In the lab, unstrained C (diamond, Fd-3m) shows a band gap of 5.5 eV (300 K).
Task: estimate the hybrid DFT (HSE06) result for C (Fd-3m) (-0.5% uniaxial strain along [110]).
Answer: computed VBM–CBM gap 5.33 eV

In experiments on PbHfO3 (perovskite, Pbam), the band gap is 3.4 eV (optical measurement).
Q: What does GW (G0W0@r²SCAN) give for PbHfO3 (lead hafnate) (Ima2, #46)?
A: The computed VBM–CBM gap is 2.57 eV.

Q: What does hybrid DFT (HSE06) give for WCr3Sb8 (P422, #89)?
A: The computed VBM–CBM gap is 0.00 eV.

Q: What does SCAN give for Sn2S3Se (Imm2)?
A: The computed VBM–CBM gap is 1.00 eV.

Task: estimate the DFT (LDA) result for KHSe (I4mm, #107).
Answer: computed VBM–CBM gap 2.04 eV

Task: estimate the DFT (r2SCAN) result for D03 GaFe3 (at 6 GPa).
Answer: computed VBM–CBM gap 0.00 eV

Q: What does DFT (LDA) give for Zn3AsCl3 (Pm)?
A: The computed VBM–CBM gap is 0.93 eV.

Q: What does HISS give for In3Al5Cu2Ag2 (Fmm2, #42)?
A: The computed VBM–CBM gap is 0.00 eV.

Q: What does PBEsol+SOC give for Fe5SiAs (P4/mmm, #123) ((001)-plane biaxial strain: -2%)?
A: The computed VBM–CBM gap is 0.00 eV.

Task: estimate the HSEsol result for PtPdLa4Si6 (C2, #5).
Answer: computed VBM–CBM gap 0.00 eV

Task: estimate the DFT (PBEsol) result for Nb3C2 (P4/mbm).
Answer: computed VBM–CBM gap 0.00 eV

Task: estimate the HISS result for Zn4Si (Im-3m, #229) (constrained to the Au4Si lattice).
Answer: computed VBM–CBM gap 0.00 eV

When unstrained NaCl (Fm-3m) is measured, the band gap is 8.5 eV.
Task: estimate the GW (G0W0@LDA) result for rock-salt sodium chloride (Fm-3m, #225) ((110)-plane biaxial strain: +0.8%).
Answer: computed VBM–CBM gap 8.03 eV

Q: What does r²SCAN+SOC give for PtRuMoTa (Ama2, #40)?
A: The computed VBM–CBM gap is 0.00 eV.

Q: What does DD-RSH-CAM give for KAl2NbO6 (C2/m)?
A: The computed VBM–CBM gap is 6.66 eV.

Q: What does PBEsol+SOC give for Cd2RuZr3 (P4/mmm, #123)?
A: The computed VBM–CBM gap is 0.00 eV.

Task: estimate the MN15 result for Zn4Be4S7Se (P3m1, #156).
Answer: computed VBM–CBM gap 5.25 eV

Q: What does DFT (PBEsol) give for ZnCd4S5 (R3m, #160)?
A: The computed VBM–CBM gap is 1.08 eV.

Q: What does DSH give for brownmillerite-type In2Sr2O5?
A: The computed VBM–CBM gap is 3.60 eV.

Q: What does evGW0@r²SCAN give for ZnMg3STe3 (R3m, #160)?
A: The computed VBM–CBM gap is 3.11 eV.

Task: estimate the DFT (PBEsol) result for SrSbBiO6 (P312, #149) (ε_[11-20] = +1.5%, uniaxial).
Answer: computed VBM–CBM gap 1.69 eV

When In2BaSe4 (Fddd) is measured, the band gap is 2.62 eV (single crystal, 11 K, optical energy gap).
Q: What does DD-PBE0 give for In2BaSe4 (I422, #97)?
A: The computed VBM–CBM gap is 3.07 eV.

Task: estimate the r²SCAN+rVV10 result for MoNaCsCl6 (P312, #149) ((0001)-plane biaxial strain: +2.4%).
Answer: computed VBM–CBM gap 0.26 eV

Task: estimate the hybrid DFT (HSE06) result for Cd3ZnSe4 (Amm2, #38).
Answer: computed VBM–CBM gap 1.75 eV